Computed values

Within r2SCAN+SOC, Au6 Nb2 Ta1 (space group R$\bar{3}$m) (at 4 gigapascals) is found to have a density of states within about 0.2 eV of the Fermi level of 0.271 states/eV per atom.
Within DFT-LDA, AgAlTe2 (space group R-3m) is found to have a density of states within about 0.2 eV of the Fermi level of 0.374 states/eV per atom, a mean Fermi velocity of 5.862 10⁵ m/s, a Drude plasma energy (mean over directions) of 3.780 eV, a Drude plasma energy (in the basal plane) of 3.667 eV, a Drude plasma energy (along c) of 3.995 eV and a resistivity times mean free path, ρλ (mean over directions) of 21.66 10⁻¹⁶ Ω m².
Ag2GeSe2Te (space group Imm2) was studied in r2SCAN meta-GGA, where its density of states within about 0.2 eV of the Fermi level equals 0.039 states/eV per atom.
Within BEEF-vdW, In4NP3 (space group R3m) (+1% biaxial strain in the (0001) plane) (remark: doubtful: the average over energy may be far from the value at the Fermi level itself, and can even change the other way) is found to have a density of states within about 0.2 eV of the Fermi level of 0.056 states/eV per atom.
Cu2 Fe1 Sn4 (space group I4/mmm) was studied in DFT-LDA, where its density of states within about 0.2 eV of the Fermi level equals 0.486 states/eV per atom.
Within DFT (PBEsol), Al4 Mo1 Nb1 Rh2 (space group P$\bar{4}$m2) is found to have a density of states within about 0.2 eV of the Fermi level of 0.742 states/eV per atom, an elastic constant C11 of 180.6 GPa, an elastic constant C12 of 184.1 GPa, an elastic constant C13 of 136.0 GPa, an elastic constant C33 of 238.8 GPa and an elastic constant C44 of 62.25 GPa.
Within vdW-DF3-opt1, Nb2Pb (space group I4/mmm) is found to have a density of states within about 0.2 eV of the Fermi level of 0.468 states/eV per atom and a mean Fermi velocity of 4.463 10⁵ m/s.
Within r2SCAN meta-GGA, HfCuGe (space group P63/mmc) is found to have a density of states within about 0.2 eV of the Fermi level of 0.336 states/eV per atom, a Drude plasma energy (mean over directions) of 4.333 eV, a Drude plasma energy (in the basal plane) of 3.655 eV, a Drude plasma energy (along c) of 5.442 eV, a resistivity times mean free path, ρλ (mean over directions) of 15.66 10⁻¹⁶ Ω m² and a resistivity times mean free path, ρλ (in the basal plane) of 21.12 10⁻¹⁶ Ω m².
Nb1 Pd3 W2 (space group P4/mmm) was studied in r2SCAN+SOC, where its density of states within about 0.2 eV of the Fermi level equals 0.622 states/eV per atom.
Co2 Fe1 Si1 (space group Fm$\bar{3}$m) (uniaxially strained by -1.2% along [001]) was studied in r2SCAN+SOC, where its density of states within about 0.2 eV of the Fermi level equals 0.214 states/eV per atom, its largest spin moment on one atom equals 3.088 μB and its largest orbital moment on one atom, in size equals 0.038 μB. In the lab, unstrained Co2 Fe1 Si1 (L2_1 full Heusler, Fm-3m) shows an ordered moment of 2.6 μB (for Fe, 300 K, XMCD at L2).
Within DFT (PBEsol), Ba1 Mg1 Sc1 (space group Imma) is found to have a density of states within about 0.2 eV of the Fermi level of 1.652 states/eV per atom, a shear modulus (Hill average) of 9.18 GPa, a Young's modulus (Hill average) of 24.54 GPa, a Drude plasma energy (mean over directions) of 2.658 eV, a resistivity times mean free path, ρλ (mean over directions) of 16.52 10⁻¹⁶ Ω m² and a Poisson's ratio (Hill average) of 0.336.
Ba1 Cd1 Rh2 (space group R$\bar{3}$m) was studied in r2SCAN meta-GGA, where its density of states within about 0.2 eV of the Fermi level equals 0.527 states/eV per atom.